r2SCAN+rVV10 gives Nb3P2 (Pnma) a volume of 16 Å³ per atom.
r2SCAN+D4 gives W₂O₃I₄ (C2/m) a volume of 26 Å³ per atom.
In the lab, SnNi (P63/mmc) shows a volume of 18.18 Å³/atom (diffraction). r2SCAN meta-GGA gives SnNi (P6/mmm) a volume of 17 Å³ per atom.
r2SCAN meta-GGA predicts that Pd₆AgTbO₈ (Pm3̄) has a volume of 12 Å³ per atom.